Computed values

Sc<sub>2</sub>CsRbSe<sub>4</sub> (space group P-6m2, no. 187) by PET-OMAD-S (machine-learned potential) => volume per atom 27.3 Å^3/atom
Ba<sub>3</sub>AsCl<sub>3</sub> (space group Pm-3m, no. 221) by DFT (PBEsol) (remark: doubtful: two programs disagree under PBEsol) => electron effective mass 0.38 m0
CuY<sub>2</sub>Mg (space group P4/mmm, no. 123), at the lattice parameters of MgY<sub>2</sub>Ag by r2SCAN meta-GGA => average DOS within approximately ±0.2 eV of the Fermi level 0.895 states/eV per atom, ⟨v<sub>F</sub>⟩ 3.439 10⁵ m/s, intraband plasma frequency ω<sub>p</sub> (isotropic average) 3.801 eV, free-carrier plasma energy in the ab plane 4.033 eV, c-axis Drude plasma frequency 3.288 eV, direction-averaged resistivity scaling figure of merit (ρ<sub>0λ</sub>) 13.90 10⁻¹⁶ Ω m²
AlScBi<sub>2</sub>O<sub>6</sub> (space group R3, no. 146) by MS1 (remark: doubtful) => hole effective mass (harmonic mean over directions) 2.029 m0
delafossite CoPdO<sub>2</sub> (space group R-3m, no. 166), +1.2% [11-20]/[0001] shear strain by PET-OMat-S (machine-learned potential) => E<sub>strained</sub> − E<sub>unstrained</sub> 0.278 meV per atom, τ<sub>shear</sub> 0.673 GPa
mercuric fluoride (space group Pnma, no. 62) by optB88-vdW => volume per atom 13.5 Å^3/atom; vs measured: HgF2 (Fm-3m): volume = 14.17 Å³/atom (diffraction)
Al<sub>4</sub>GaAsSb<sub>4</sub> (space group R3m, no. 160) by HISS => electron effective mass 0.10 m0
SnAlTe<sub>3</sub> (space group P-31m, no. 162), biaxially strained by +2% in the (0001) plane, cell otherwise fixed by HSE06 hybrid DFT => calculated minimum direct band gap 1.206 eV
Sn<sub>2</sub>CdMgSb<sub>4</sub> (space group I-4, no. 82) by HSE06 hybrid DFT => volume per atom 34.8 Å^3/atom
NbAl<sub>2</sub>LiO<sub>6</sub> (space group R3, no. 146) by r2SCAN meta-GGA (remark: without LO-TO splitting) => ω<sub>max</sub>(Γ) 750 1/cm
In<sub>6</sub>ZrAl (space group P4/mmm, no. 123), at the lattice parameters of MgZrIn<sub>6</sub> by DFT (PBEsol) => average DOS within approximately ±0.2 eV of the Fermi level 0.370 states/eV per atom
FeAsO4 (space group I41md) by BLYP+U => total magnetic moment per atom 0.83 μB/atom
CuZnSc<sub>4</sub>Mg<sub>4</sub> (space group Cmmm, no. 65) by r2SCAN+rVV10 => average DOS within approximately ±0.4 eV of the Fermi level 0.819 states/eV per atom
Ta<sub>2</sub>Ti<sub>2</sub>CrVC<sub>6</sub> (space group C2, no. 5) by PET-OMat-S (machine-learned potential) => formation enthalpy -0.56 eV/atom
Mo<sub>3</sub>B<sub>4</sub> (space group Immm, no. 71) by WC => calculated E<sub>gap</sub> 0.00 eV
K<sub>5</sub>BrI<sub>4</sub> (space group I4/mmm, no. 139) by DFT (PBEsol) => electron effective mass 0.34 m0
FeNb<sub>2</sub> (space group P-3m1, no. 164), at the lattice parameters of Nb<sub>2</sub>Ru by HSE12s (remark: doubtful: the cell isn't fully relaxed) => calculated E<sub>gap</sub> 0.00 eV
In<sub>2</sub>AuPd (space group P4/mmm, no. 123), at 15 GPa by r2SCAN meta-GGA => volume per atom 16.9 Å^3/atom
InHgCsBr<sub>6</sub> (space group P312, no. 149) by PET-OMat-S+D3(BJ) (machine-learned potential) => volume per atom 39.2 Å^3/atom
ZnAg<sub>3</sub>V<sub>2</sub> (space group P4/mmm, no. 123), at the lattice parameters of V<sub>2</sub>Pt<sub>3</sub>Zn by r2SCAN meta-GGA => ρ<sub>0</sub> × λ (∥ c) 20.07 10⁻¹⁶ Ω m²
K<sub>4</sub>SSe (space group P4/mmm, no. 123) by B1WC => calculated E<sub>gap</sub> 3.20 eV
CsKLiInCl6 (space group P3m1) by r2SCAN+D3(BJ)-ATM (remark: doubtful: the cell and its end members may not have kept one structure) => E<sub>mix</sub> (ref. Cs<sub>2</sub>LiInCl<sub>6</sub> and K<sub>2</sub>LiInCl<sub>6</sub>, both P-3m1) 3.104 meV per atom
Ge3Sn5 (space group P-43m) by HSE06 hybrid DFT (remark: doubtful: it includes the strain energy of another functional's geometry) => formation enthalpy 0.04 eV/atom
AlAgGeO<sub>4</sub> (space group I-4, no. 82) by DFT (PBEsol) => calculated E<sub>gap</sub> 1.46 eV
Bi<sub>2</sub>MgSrRb<sub>2</sub> (space group P-4m2, no. 115), at the lattice parameters of Cs<sub>2</sub>SrMgBi<sub>2</sub> by DFT-LDA => calculated E<sub>gap</sub> 0.38 eV
AlIn<sub>2</sub>As<sub>2</sub>Sb (space group Cm, no. 8) by vdW-DF-cx (remark: doubtful: it includes the strain energy of another functional's geometry) => formation enthalpy -0.20 eV/atom
ZnCuIrBa (space group R3m, no. 160) by DFT (PBEsol) => incompressibility 70 GPa
SnPbTe<sub>2</sub> (space group R3m, no. 160), uniaxially strained by -2.4% along [1-100] by DFT-LDA => volume per atom 32.1 Å^3/atom
NaKTa2S4 (space group P-3m1) by PET-MAD-S 1.6 (machine-learned potential) => incompressibility 76 GPa
La5TiIn2N2 (space group I4/mmm) by HSE06 hybrid DFT => incompressibility 76 GPa
ZnPtGe<sub>4</sub>N<sub>4</sub> (space group P4<sub>2</sub>/mcm, no. 132) by HSE06 hybrid DFT => formation enthalpy 0.97 eV/atom
InTl<sub>2</sub>Sc<sub>3</sub>S<sub>6</sub> (space group C2/m, no. 12) by DFT (PBEsol) (remark: doubtful) => electron effective mass 0.89 m0